DFT results

Task: estimate the DFT (PBEsol) result for Hf2ZrFe9 (space group R-3m).
Answer: lattice constant a 4.796 Å and lattice constant c 23.42 Å

Q: What does TPSS give for Na substituting for Ti in L12 TiPd3 (space group Pm-3m) (11.1% Na) (remark: doubtful: the average over energy may be far from the value at the Fermi level itself, and can even change the other way)?
A: The density of states within about 0.4 eV of the Fermi level is 0.418 states/eV per atom.

Q: What does r2SCAN+SOC give for a sulfur-on-carbon substitution (site 3 of 3) in TaNb$_{5}$C$_{6}$ (space group P$\bar{3}$m1) (1 in 24) (remark: doubtful: it includes the strain energy of another functional's geometry)?
A: The substitution energy is 0.44 eV.

Task: estimate the DFT (PBEsol) result for Ag substituting for In in ScPtIn2 (space group Cmcm) (1 in 16).
Answer: substitution energy 0.31 eV

Q: What does DFT (PBEsol) give for neutral antisite magnesium on the scandium sublattice in MgSc$_{3}$O (space group Pm$\bar{3}$m) (40-atom cell)?
A: The density of states within about 0.4 eV of the Fermi level is 0.733 states/eV per atom.

Task: estimate the r2SCAN+D3(BJ) result for HfTiTe4 (space group P-3m1).
Answer: lattice constant a 3.876 Å and lattice constant c 26.40 Å

Q: What does hybrid DFT (HSE06) give for the (11-20) surface of Rb2LiIrH6 (space group P-3m1) (8.9 Å film)?
A: The calculated smallest direct gap is 3.108 eV.

Task: estimate the DFT (PBEsol) result for a neutral vacant germanium site (next to 1 C) in SnGe$_{2}$C (space group P$\bar{6}$m2) (32-atom cell) (remark: doubtful).
Answer: net spin moment of the cell 0.188 μB and largest spin moment on one atom 0.073 μB

Q: What does SevenNet-0 (machine-learned potential) give for NaAl$_{2}$TaO$_{6}$ (space group R$\bar{3}$)?
A: The shear modulus (Hill average) is 58.38 GPa, the Young's modulus (Hill average) is 153.3 GPa, the elastic constant C11 is 246.9 GPa, the elastic constant C12 is 75.51 GPa, the elastic constant C13 is 63.45 GPa and the elastic constant C33 is 337.6 GPa.

Q: What does rev-vdW-DF2 give for a silver-on-platinum substitution in sudovikovite (platinum diselenide) (1 in 9)?
A: The substitution energy is 1.26 eV.

Q: What does hybrid DFT (HSE06) give for the neutral platinum self-interstitial in PtAu$_{4}$ (space group I4/m) (30-atom cell)?
A: The density of states within about 0.4 eV of the Fermi level is 0.288 states/eV per atom.

Q: What does r2SCAN+SOC give for a titanium-on-tungsten substitution (site 1 of 2) in W$_{4}$MoC$_{5}$ (space group P$\bar{6}$m2) (1 in 16) (remark: doubtful: it includes the strain energy of another functional's geometry)?
A: The substitution energy is 0.04 eV.

Q: What does r2SCAN+D3(BJ) give for ScHCl (space group R$\bar{3}$m)?
A: The density of states within about 0.2 eV of the Fermi level is 0.198 states/eV per atom.

Q: What does r2SCAN+D3(BJ)-ATM+SOC give for a neutral vacant rhodium site in ZrIrRhIn (space group I$\bar{4}$m2) (32-atom cell)?
A: The density of states within about 0.4 eV of the Fermi level is 0.353 states/eV per atom.

Task: estimate the DFT (PBEsol) result for a ruthenium-on-iridium substitution (13-fold site) in Ti$_{2}$Ir$_{6}$B (space group P4/mmm) (1 in 24).
Answer: density of states within about 0.4 eV of the Fermi level 0.363 states/eV per atom

Task: estimate the MS-B86bl result for Ba8Sb5Te (space group I-4).
Answer: density of states within about 0.4 eV of the Fermi level 0.745 states/eV per atom

Q: What does MS1 give for Co5Sn7 (space group I4mm)?
A: The density of states within about 0.4 eV of the Fermi level is 0.558 states/eV per atom.

Q: What does SevenNet-l3i5 (machine-learned potential) give for GeSi5 (space group R32)?
A: The energy of formation is 0.02 eV/atom.

Task: estimate the hybrid DFT (HSE06) result for the Sr$_{4}$Mg$_{5}$La (110) surface (space group P4/mmm) (5.7 Å film) (remark: doubtful: it includes the strain energy of another functional's geometry).
Answer: surface energy 0.51 J/m2

Task: estimate the hybrid DFT (HSE06) result for KScSeTe (space group R3m).
Answer: calculated smallest direct gap 2.402 eV

Task: estimate the DFT (r2SCAN) result for SrMgNiGa (space group R3m).
Answer: density of states within about 0.2 eV of the Fermi level 0.510 states/eV per atom and mean Fermi velocity 5.386 10⁵ m/s

Task: estimate the hybrid DFT (HSE06) result for Se substituting for S (5-fold site) in Na2PdS2 (space group Cmc21) (1 in 20).
Answer: lattice constant a 3.552 Å, lattice constant b 10.40 Å, lattice constant c 10.94 Å, mean distance from the doped site to its 2 nearest neighbours 2.456 Å and change in volume per atom 0.610 %

Q: What does DFT (r2SCAN) give for a neutral vacant carbon site (site 2 of 2) in a sheet of zinc tetracyanoborate (19-atom cell) (remark: doubtful: two programs disagree under PBEsol)?
A: The largest spin moment on one atom is 1.273 μB.

Task: estimate the DFT (r2SCAN) result for a neutral Hf-on-Zr antisite (site 2 of 2) in HfZr3N4 (space group P-6m2) (32-atom cell).
Answer: density of states within about 0.4 eV of the Fermi level 0.251 states/eV per atom

Task: estimate the PET-OMAD-S (machine-learned potential) result for Lu substituting for W in hexagonal WC (space group P-6m2) (1 in 18).
Answer: substitution energy 1.74 eV

Q: What does PET-OMat-S (machine-learned potential) give for a neutral vacant palladium site in V$_{6}$RuPd (space group Pm$\bar{3}$) (32-atom cell, from the pure elements)?
A: The defect formation energy is 3.44 eV.

Task: estimate the DFT (PBEsol) result for a neutral vacant hydrogen site (1-fold site) in Cs$_{3}$PdH$_{5}$ (space group P4/mbm) (36-atom cell, from the pure elements).
Answer: defect formation energy 1.25 eV

Q: What does DFT (PBEsol) give for Pt$_{2}$Au$_{2}$Cu$_{3}$ (space group P$\bar{1}$) (remark: doubtful: it relaxed to a cell whose proportions differ from the given one's by over 8%)?
A: The elastic Debye temperature is 236.3 K.

Q: What does DFT (r2SCAN) give for a neutral vacant hafnium site in La$_{2}$Hf$_{3}$O$_{9}$ (space group I23) (28-atom cell)?
A: The calculated widest gap near the Fermi level is 2.262 eV and the calculated gap between filled and empty levels is 0.161 eV.

Task: estimate the evGW0@r2SCAN result for CdZn$_{4}$S$_{5}$ (space group Cm).
Answer: calculated widest gap near the Fermi level 3.144 eV and calculated gap between filled and empty levels 3.144 eV
Experimentally, CdZn4S5 (alloy, F-43m) has a band gap of 3.25 eV (film, 190 nm, optical absorption).

Task: estimate the DFT (PBEsol) result for Mg$_{2}$Sc$_{3}$Ag (space group P4/mmm).
Answer: volume 21.4 Å³/atom

Task: estimate the DFT (PBEsol) result for Sn$_{3}$Si$_{5}$ (space group Pm).
Answer: lattice constant a 5.862 Å, lattice constant b 4.128 Å and lattice constant c 8.241 Å